| Formula | Symmetry | System | Method | Remark | Result | experiment |
|---|---|---|---|---|---|---|
| Ba2SrS3(100) surface | Immm | t_film = 11.0 Å | PBEsol | - | electron affinity 2.12 eV | - |
| SrRh4P3 | P4/mmm | neutral vacant Rh site, 32-site supercell | rVV10 | - | density of states N(E) averaged over approximately EF ± 0.4 eV 0.434 states/eV per atom | - |
| Zr3Fe2Au | P4/mmm | - | HSE06 | doubtful: it includes the strain energy of another functional's geometry | formation energy from the elements 0.03 eV atom⁻¹ | - |
| CaPtAl | P-62m | - | PBEsol | - | density of states N(E) averaged over approximately EF ± 0.2 eV 0.472 states/eV per atom; Hill shear modulus 33.63 GPa; Hill-averaged Young's modulus 90.10 GPa; elastic stiffness coefficient c11 124.6 GPa; elastic stiffness coefficient c12 76.15 GPa; elastic stiffness coefficient c13 74.60 GPa | - |
| Ba2Se3(110) surface | I41md | t_film = 10.7 Å | r2SCAN | - | electron affinity 3.52 eV | - |
| Cs2InCrI3Cl3 | Fmm2 | - | r2SCAN | - | me* 0.25 m0 | - |
| Ta2PdS6 | C2/m | Cl dopant on a S site (site 2 of 3), 1 out of 18 | rVV10 | - | density of states N(E) averaged over approximately EF ± 0.4 eV 0.184 states/eV per atom | - |
| L12 Pd3Sn | - | Bi dopant on a Pd site, 1 out of 24 | vdW-DF2 | doubtful | ΔE_sub 1.84 eV | - |
| ThNiAl | P-62m | - | HSE06 | - | theoretical band gap 0.00 eV | - |
| YSc4AlN6 | Pmmm | In dopant on a Sc site (site 1 of 2), 1 out of 8 | HSE06 | - | theoretical maximum gap around the Fermi energy 1.552 eV; theoretical HOMO-LUMO gap 1.552 eV | - |
| Zn12Si5GeO24 | P1 | - | PBEsol | - | relative permittivity εr (electronic contribution, averaged over directions) 3.275; static refractive index n(0) averaged over directions 1.810 | - |
| CsTlBr2 | R-3m | neutral vacant Cs site, 28-site supercell | TM | - | M_tot per cell 0.998 μ_B; largest on-site spin moment 0.059 μ_B | - |
| ordered InAs0.25Sb0.75(010) surface | C2/m | t_film = 10.4 Å | r2SCAN | - | workfunction 4.56 eV | - |
| TiNi2Al5(100) surface | I4/mmm | t_film = 9.8 Å | SG4 | - | density of states N(E) averaged over approximately EF ± 0.2 eV 0.480 states/eV per atom | - |
| Ti3In2(0001) surface | R-3m | t_film = 4.9 Å | r2SCAN | - | theoretical band gap 0.00 eV | - |
| Ru6ZnSi5 | C2/m | - | HSE03 | - | density of states N(E) averaged over approximately EF ± 0.4 eV 0.191 states/eV per atom | - |
| Hf4Nb2Al3C3 | C2/c | neutral antisite C on the Al sublattice (site 1 of 2), 24-site supercell | r2SCAN | - | mean radial displacement of the defect's first coordination shell (positive outward) -0.050 Å; largest host-atom relaxation distance 0.175 Å | - |
| Y3NiAl3Ge2 | P31m | - | r2SCAN | - | lattice parameter a 6.935 Å; lattice parameter c 4.163 Å | - |
| LaCN2F | P21/m | (110) surface, 12.6 Å film | HSE06 | - | average nearest-neighbour interatomic distance 1.683 Å; distance between the top and bottom atomic planes of the slab 11.98 Å; minimum distance between any two atoms 1.211 Å | - |
| ScAuZnAl | - | (110) film, about 9 Å thick, with lithium in place of the outermost zinc | WC | - | theoretical band gap 0.00 eV | - |
| Y3Sc4N7 | R-3m | neutral antisite Y on the Sc sublattice (site 1 of 2), 42-atom host supercell, chemical potentials taken from the elemental phases | r2SCAN+D3(BJ) | - | defect formation energy 0.58 eV | - |
| Nb2O5 | C2/m | - | PET-OMat-S (machine-learned potential) | doubtful: a label or description may not fit the structure that was computed | Hill shear modulus 18.62 GPa; Hill-averaged Young's modulus 50.34 GPa | Nb2O5 (P2/m): shear modulus = 58.5 GPa (polycrystal, 295 K, sonic resonance); Nb2O5 (phase not stated): Young's modulus = 150 GPa (ceramic, 293 K, hot pressed, approximate value) |
| LiBaBi | P63/mmc | neutral vacant Li site, 24-site supercell | PBEsol | - | mean radial displacement of the defect's first coordination shell (positive outward) 0.050 Å; largest host-atom relaxation distance 0.095 Å | - |
| Y3Sc5N8 | P2/m | neutral Sc-on-Y antisite (site 3 of 3), 32-atom cell, from the pure elements | LDA | doubtful: it includes the strain energy of another functional's geometry | defect formation energy -0.20 eV | - |
| ordered Hf0.5Zr0.5N(001) surface | Pmmn | t_film = 16.3 Å | PBEsol | - | E_surf 2.33 J m⁻² | - |
| PdNi2Si2 | P4/mbm | neutral antisite Pd on the Ni sublattice, 30-site supercell | HSE06 | - | density of states N(E) averaged over approximately EF ± 0.4 eV 0.114 states/eV per atom | - |
| FeSb2O6(100) surface | P42/mnm | t_film = 9.4 Å | HISS | - | magnetization M 0.44 μB/atom | - |
| MgPd6Ga8(0001) surface | R-3 | t_film = 10.3 Å | MS-PBEl | doubtful: it includes the strain energy of another functional's geometry | E_surf 1.17 J m⁻² | - |
| Fe5Co(11-20) surface | P-3m1 | t_film = 5.9 Å | HSE06 | doubtful: it includes the strain energy of another functional's geometry | E_surf 2.20 J m⁻² | - |
| 1T-TaS2 | - | vanadium dopant on a Ta site, 1 out of 9 | HSE06+D3(BJ) | - | ΔE_sub -0.32 eV | - |
| CuAsO2 | P-1 | sheet, 1 monolayer | HSE06+D3(BJ) | doubtful: it includes the strain energy of another functional's geometry | formation energy from the elements -0.64 eV atom⁻¹ | - |
| La2CoPtO6 | P21/c | (010) surface, 5.8 Å film | optB88-vdW | - | magnetization M 0.30 μB/atom | - |